Simulation summary

Task: estimate the r2SCAN result for L12 LaPd3 (space group Pm-3m) (-3.6% biaxial strain in the (001) plane).
Answer: volume 17.9 A^3/atom
In the lab, unstrained LaPd3 (Pm-3m) shows a volume of 18.89 Å³/atom (diffraction).

Q: What does PBEsol give for rock-salt TiC (space group Fm-3m) (+2.4% biaxial strain in the (001) plane)?
A: The volume is 10.3 A^3/atom.
Measurements on unstrained TiC (Fm-3m) find a volume of 10.13 Å³/atom (diffraction).

Q: What does PBEsol give for TiSi2C3 (space group P3m1) (+1.5% biaxial strain in the (0001) plane)?
A: The volume is 11.5 A^3/atom.

Task: estimate the PBEsol result for beta-strontium carbodiimide (space group R-3m) (+1.6% biaxial strain in the (0001) plane).
Answer: volume 17.3 A^3/atom
In the lab, unstrained SrCN2 (R-3m) shows a volume of 17.12 Å³/atom (293 K, diffraction).

Q: What does PBE give for bcc wolfram?
A: The volume is 16.1 A^3/atom.
When it is measured, the volume is 15.85 Å³/atom (diffraction).

Q: What does r2SCAN give for zinc-blende SnGe?
A: The volume is 28.8 A^3/atom.

Task: estimate the PET-OMat-S (machine-learned potential) result for cubic trivanadium silicide (at 6 GPa).
Answer: volume 12.6 A^3/atom
Measurements on V3Si (Pm-3n) at ambient pressure find a volume of 13.30 Å³/atom (diffraction).

Task: estimate the r²SCAN+D3(BJ) result for B2NP (space group Cm).
Answer: volume 9.6 A^3/atom

Task: estimate the PET-OMAD-S (machine-learned potential) result for Y3LaS4 (space group Pm-3m).
Answer: volume 21.5 A^3/atom

Q: What does PET-OMat-S (machine-learned potential) give for AlBP2 (space group R3m)?
A: The volume is 16.2 A^3/atom.

Task: estimate the PBEsol result for Hf2N2S (space group P-3m1) (at 3 GPa).
Answer: volume 13.7 A^3/atom

Task: estimate the LDA result for B1 lanthanum monotelluride.
Answer: volume 32.3 A^3/atom
When it is measured, the volume is 32.91 Å³/atom (diffraction).